* Lu₃BC₃ [No. 63]: r²SCAN+rVV10 atomic volume 13.7 Å³/atom
* SrPbBi [No. 194]: r2SCAN meta-GGA atomic volume 34.9 Å³/atom
* ZrTiGa [No. 194]: r2SCAN meta-GGA atomic volume 17.9 Å³/atom
* Na₂Nb₂O₅F₂ [No. 109]: r2SCAN meta-GGA atomic volume 13.1 Å³/atom
* SrPt2Al2 [I4/mmm]: DFT (PBEsol) atomic volume 19.5 Å³/atom
* NbO(PO₄) [No. 99]: r2SCAN meta-GGA atomic volume 12.2 Å³/atom [measured: NbO(PO4) (P4/n): volume 11.97 Å³/atom (298 K, diffraction)]
* IrAlSi [No. 216]: DFT (PBEsol) atomic volume 15.8 Å³/atom
* Tc₂RhSi₂ [No. 139]: r2SCAN meta-GGA atomic volume 13.0 Å³/atom
* Li₂MgF₄ [No. 91]: r2SCAN meta-GGA atomic volume 10.0 Å³/atom
* CsSbSe₂ [No. 14]: r²SCAN+rVV10 atomic volume 37.6 Å³/atom [measured: volume 35.65 Å³/atom (diffraction)]
* CuGaAl [No. 129]: r2SCAN meta-GGA atomic volume 15.1 Å³/atom
* CoRu₂Al₃Ge₂ [No. 2]: r2SCAN meta-GGA atomic volume 14.3 Å³/atom
* Li₂PdAs₂ [No. 141]: r2SCAN meta-GGA atomic volume 16.1 Å³/atom
* Ir₅Zn₂GaB₂ [No. 127]: r2SCAN meta-GGA atomic volume 12.7 Å³/atom
* ScBr₃Cl₂ [No. 12]: r²SCAN+rVV10 atomic volume 27.9 Å³/atom
* SrC₂-II: r2SCAN meta-GGA atomic volume 19.3 Å³/atom [measured: volume 19.25 Å³/atom (diffraction)]
* SrCu₂O₂ [No. 141]: r2SCAN meta-GGA atomic volume 14.6 Å³/atom
* BiF₃ [No. 194]: r2SCAN meta-GGA atomic volume 12.9 Å³/atom [measured: BiF3 (Fm-3m): volume 12.09 Å³/atom (295 K, diffraction)]
* C₆H₄O₄N₄ [No. 2]: HSE06+D3 atomic volume 9.7 Å³/atom
* RbOsReO₈ [No. 82]: r2SCAN meta-GGA atomic volume 20.8 Å³/atom
* MgPd2Ag [Fm-3m]: r2SCAN meta-GGA atomic volume 15.8 Å³/atom
* RbSrRh₄As₄ [No. 65]: r2SCAN meta-GGA atomic volume 21.0 Å³/atom
* Mg2Zn3Si4As9 [C2]: r2SCAN meta-GGA atomic volume 22.4 Å³/atom
* AgCdScI₆ [No. 149]: r²SCAN+rVV10 atomic volume 34.2 Å³/atom